When D019 Al<sub>3</sub>Y is calculated with r2SCAN + spin-orbit coupling (remark: not checked against measurements), the λ<sub>ep</sub> is 0.271, the a-axis transport EPC constant is 0.268, the λ<sub>tr</sub>,c is 0.285 and the ω<sub>log</sub> is 23.0 meV.
When L21 LuCu<sub>2</sub>In is calculated with r2SCAN + spin-orbit coupling (remark: not checked against measurements), the λ<sub>ep</sub> is 0.327, the electron–phonon transport coupling parameter is 0.352 and the ω<sub>log</sub> is 10.9 meV.
We ran PBEsol on AlB2-type NbB<sub>2</sub> [P6/mmm] (remark: not checked against measurements) and found that its λ<sub>ep</sub> is 0.691, its a-axis transport EPC constant is 0.657, its λ<sub>tr</sub>,c is 0.694 and its ω<sub>log</sub> is 32.9 meV. Experimentally, it has an electron–phonon coupling constant of 0.36 (polycrystal, by McMillan's formula, McMillan formula from calorimetric Tc and Debye temperature).
When B2 ScAl [Pm-3m] is calculated with RPBE (remark: not checked against measurements), the λ<sub>ep</sub> is 0.183, the electron–phonon transport coupling parameter is 0.213 and the ω<sub>log</sub> is 17.0 meV.
When LiAg2Ge [Fm-3m] is calculated with r2SCAN + spin-orbit coupling (remark: not checked against measurements; the phonons aren't converged), the λ<sub>ep</sub> is 0.546, the electron–phonon transport coupling parameter is 0.544 and the ω<sub>log</sub> is 7.50 meV.
We ran PBEsol on Li<sub>2</sub>PtIn [F-43m] (remark: not checked against measurements) and found that its λ<sub>ep</sub> is 0.391, its electron–phonon transport coupling parameter is 0.393 and its ω<sub>log</sub> is 9.94 meV.
When rock-salt SnP [Fm-3m] is calculated with RPBE (remark: not checked against measurements), the λ<sub>ep</sub> is 0.600, the electron–phonon transport coupling parameter is 0.692 and the ω<sub>log</sub> is 17.8 meV.
When LiPt<sub>7</sub> [Fm-3m] is calculated with r2SCAN (remark: not checked against measurements), the λ<sub>ep</sub> is 0.478, the electron–phonon transport coupling parameter is 0.487 and the ω<sub>log</sub> is 11.8 meV.
When LuSi [Cmcm] is calculated with RPBE (remark: not checked against measurements), the λ<sub>ep</sub> is 0.267, the a-axis transport EPC constant is 0.287, the transport electron-phonon coupling constant λ<sub>tr</sub> along b is 0.271, the λ<sub>tr</sub>,c is 0.317 and the ω<sub>log</sub> is 18.8 meV.
When Re<sub>2</sub>C [P6<sub>3</sub>/mmc] is calculated with RPBE (remark: not checked against measurements), the λ<sub>ep</sub> is 0.253, the a-axis transport EPC constant is 0.286, the λ<sub>tr</sub>,c is 0.287 and the ω<sub>log</sub> is 29.6 meV.
We ran PBEsol on D022 TaNi<sub>3</sub> [I4/mmm] (remark: not checked against measurements) and found that its λ<sub>ep</sub> is 0.154, its a-axis transport EPC constant is 0.159, its λ<sub>tr</sub>,c is 0.166 and its ω<sub>log</sub> is 19.7 meV.
When D022 NbPd<sub>3</sub> [I4/mmm] is calculated with RPBE (remark: not checked against measurements), the λ<sub>ep</sub> is 0.253, the a-axis transport EPC constant is 0.249, the λ<sub>tr</sub>,c is 0.239 and the ω<sub>log</sub> is 15.8 meV.